First-principles data

Task: estimate the rev-vdW-DF2 result for ordered HfS₀.₂₅Se₁.₇₅ in No. 8 (under biaxial strain of +1.2% in the (100) plane).
Answer: calculated band gap 0.40 eV

Task: estimate the GLLB-SC result for orthorhombic GeMgN₂ in No. 33.
Answer: calculated band gap 4.71 eV
In the lab, GeMgN2 (Pna21) shows a band gap of 4.28 eV (film, optical transmittance).

Q: What does PW91 give for HfO₄Sn in No. 88?
A: The calculated band gap is 3.10 eV.

Task: estimate the DFT (PBE) result for Hg₂LaMg in No. 225 (+1% [110] uniaxial strain).
Answer: calculated band gap 0.00 eV